DFT results

crystal	space group	system	method	remark	result	measured
VHf	R-3m	-	DFT-PBEsol	-	density of states at the Fermi energy 1.855 states/eV per atom; mean magnitude of the group velocity on the Fermi surface 3.570 10⁵ m/s	-
KLaTi2O6	P4/mmm	+3% uniaxial strain along [100], other dimensions held	DFT (LDA)	-	calculated electronic band gap 1.72 eV	-
L21 GaCoFe2	Fm-3m	-	DFT-PBE	-	density of electronic states g(E) within roughly 0.2 eV on either side of the Fermi level 1.121 states/eV per atom; mean magnitude of the group velocity on the Fermi surface 2.789 10⁵ m/s; spin polarization P close to the Fermi level -59.91 %; maximum local spin moment 2.214 μB	-
TiSiC2	Cm	at 6 GPa	DFT-PBE	doubtful	effective mass of electrons 1.62 m_0	-
C15 Pd2Ca	Fd-3m	at 4.5 GPa	DFT-PBE	-	density of electronic states g(E) within roughly 0.2 eV on either side of the Fermi level 0.567 states/eV per atom	-
CuCsCl2	Cmcm	-	PET-OMat-S (machine-learned potential)	-	volume per atom 28.1 Å3/atom	-
Pt3Se4Te2	C2/m	at 1.5 GPa	DFT-PBE	-	volume per atom 22.3 Å3/atom	-
Ga2InAlS6	R3	[0001]–[1-100] shear strain: +3.6%	HSE06@PBE	doubtful: the step to a band edge, which was taken from another method's bands, may not hold here	calculated electronic band gap 1.87 eV	-
ordered Sn0.25Ge0.375Si0.375	Cm	[100] axis strained uniaxially by -2%	MACE-MPA-0 (machine-learned potential)	-	volume per atom 24.5 Å3/atom	-
Sn3VS8	P2/m	[010] axis strained uniaxially by -1.6%	DFT-PBEsol	-	magnetic moment 0.06 μ_B/atom	-
GeTe2O6	P2_1/c	-	DFT-r2SCAN	-	heat of formation -1.38 eV/atom	-
Ni3PtRu3Ge4	P3m1	-0.75% biaxial strain parallel to (0001)	DFT-PBEsol	-	density of electronic states g(E) within roughly 0.4 eV on either side of the Fermi level 0.711 states/eV per atom; strain energy 1.766 meV per atom; mean biaxial stress (tension positive) -2.571 GPa	-
AuNi4Co2Fe	Pmm2	+2% biaxial strain parallel to (100)	DFT-PBEsol	-	cell parameter a 3.493 angstrom; lattice parameter b 3.672 angstrom; c-axis lattice parameter 7.168 angstrom; D_calc 10.93 g/cc; mean nearest-neighbor separation 2.456 angstrom; d_min(Ni–first shell) 2.419 angstrom	-
NbPb2ScO6	Amm2	-0.5% biaxial strain parallel to (001)	DFT-PBEsol	-	hole conductivity effective mass (directional harmonic mean) 0.564 m_0; strain energy 0.598 meV per atom; mean biaxial stress (tension positive) -1.291 GPa	-
InSc5N6	P2/m	-	DFT-r2SCAN	-	effective mass of electrons 0.32 m_0	-
ZrSiO4	Cmmm	-	PBE+U	-	volume per atom 10.5 Å3/atom	ZrSiO4 (I41/amd): volume 10.94 Å³/atom (diffraction)
HfZrCa2O6	Fm-3m	using the Sr2ZrHfO6 cell parameters	PBE+rVV10L	-	effective mass of electrons 0.52 m_0	-
ZrS2	Pca2_1	uniaxial ε_[100] = +1.5%, ε_⊥ = 0	DFT-PBEsol	-	effective mass of electrons 0.77 m_0	-
wurtzite InP	P6_3mc	[0001] axis strained uniaxially by +1.5%	DFT-r2SCAN	without LO-TO splitting	maximum zone-center phonon frequency (no LO-TO splitting) 325 1/cm	unstrained InP (zincblende, F-43m): highest zone-centre phonon 308.2 cm⁻¹ (4.2 K, quoted from earlier work)
AgKO	I4/mmm	[110]–[001] shear strain: +4.5%	DFT-PBEsol	doubtful	hole conductivity effective mass (directional harmonic mean) 3.033 m_0	-
TiO2-B	-	[010] axis strained uniaxially by +2%	GFN1-xTB (tight binding)	doubtful	hole conductivity effective mass (directional harmonic mean) 4.344 m_0	unstrained TiO2 (anatase, I41/amd): hole mass 0.8 m_e
In5P2As2Sb	Imm2	-1.5% biaxial strain parallel to (001)	DFT-PBE	-	cell parameter a 4.307 angstrom; lattice parameter b 21.59 angstrom; c-axis lattice parameter 6.260 angstrom; D_calc 5.178 g/cc; mean nearest-neighbor separation 2.626 angstrom; d_min(P–first shell) 2.576 angstrom	-
ScTlMo2O8	P-3m1	-2.4% uniaxial strain along [0001]	DFT-PBEsol	doubtful	effective mass of electrons 1.30 m_0	-
AgGaSeTe	R3m	-	r2SCAN+D3(BJ)	-	density of electronic states g(E) within roughly 0.2 eV on either side of the Fermi level 0.670 states/eV per atom; mean magnitude of the group velocity on the Fermi surface 4.729 10⁵ m/s	-
PdWSi	Cm	using the WGeSi cell parameters	DFT-r2SCAN	-	density of electronic states g(E) within roughly 0.4 eV on either side of the Fermi level 0.547 states/eV per atom	-
FeCu2SSe2	P3m1	[11-20] axis strained uniaxially by -1%	DFT-PBEsol	-	volume per atom 17.5 Å3/atom	-
In2GaAl4Sb7	Imm2	-	DFT-PBE	doubtful: the gap is so narrow that the bands may be inverted	effective mass of electrons 0.03 m_0	-
BiY2O2	I4/mmm	+0.75% biaxial strain parallel to (001)	DFT-PBEsol	-	cell parameter a 3.866 angstrom; c-axis lattice parameter 13.28 angstrom; D_calc 7.006 g/cc; mean nearest-neighbor separation 2.479 angstrom; d_min(Y–first shell) 2.215 angstrom; first-shell Y bond distance (max.) 2.215 angstrom	unstrained BiY2O2 (ThCr2Si2 type, I4/mmm): a = 3.872, c = 13.235 Å (polycrystal, nominal O content x = 1.4, reductive, powder XRD Rietveld)
Al3CuIrMo3	P3m1	-	PET-MAD-S 1.6 (machine-learned potential)	-	stiffness matrix element C44 58.56 GPa	-
CdMgGe2O4	P4mm	-	rev-vdW-DF2	-	cell parameter a 3.101 angstrom; c-axis lattice parameter 10.70 angstrom; D_calc 5.588 g/cc; mean nearest-neighbor separation 2.104 angstrom	-
Ta2O5	Cmmm	started as Cmmm	DFT-PBEsol	-	orientationally averaged electronic relative permittivity ε_r,∞ 5.507	Ta2O5 (phase not stated): electronic permittivity 4.84 (from refractive index squared)
Ni2CaGe2	I4/mmm	using the CaNi2Si2 cell parameters	DFT-PBEsol	-	density of electronic states g(E) within roughly 0.2 eV on either side of the Fermi level 0.593 states/eV per atom; intraband plasma frequency ω_p (isotropic average) 5.461 eV; intraband plasma energy for polarisation parallel to the basal plane 5.389 eV; c-axis Drude plasma frequency 5.602 eV; direction-averaged ρλ 9.162 10⁻¹⁶ Ω m²; in-plane ρ_0 × λ (⊥ c) 8.660 10⁻¹⁶ Ω m²	-